DFT results

compound; space group; measured; functional; remark; magnetic moment per atom [μB per atom]
AlInO3; R3c; -; hybrid DFT (HSE06); -; 0.00
SnSrO; P4/nmm; -; DFT (r2SCAN); -; 0.00
RbFeO2; Pna21; -; r2SCAN+U; -; 0.00
Ho4Ga2AlSi2; Amm2; -; DFT (r2SCAN); "4f moments left out; the magnetic order is undecided"; 0.04
FeNiCuKrS4; P-3; -; r2SCAN+rVV10; -; 0.28
Ag7Mg7Fe3AlO3F27; P3; -; DFT (r2SCAN); -; 0.00
NbLa2O5; C2/m; -; DFT (r2SCAN); -; 0.00
Ti2CuAl3; P63/mmc; -; DFT (r2SCAN); -; 0.29
AlGe4; Cmcm; -; DFT (r2SCAN); -; 0.00
In6B; P-3m1; -; DFT (r2SCAN); -; 0.00
AuLaS; P4/nmm; -; r2SCAN+rVV10; -; 0.00
WPbBa2O6; Fm-3m; -; DFT (r2SCAN); -; 0.00
Mn2CoGe; Cm; Mn2CoGe (F-43m): saturation moment per atom = 0.7475 μB (polycrystal, 5 K, SQUID); DFT (r2SCAN); -; 0.00
Rh2Fe2H; Cmce; -; DFT (r2SCAN); -; 1.61
FeVB2O6; R32; -; r2SCAN+U; -; 0.00
Ba2Sb2O7; Imma; -; DFT (r2SCAN); -; 0.00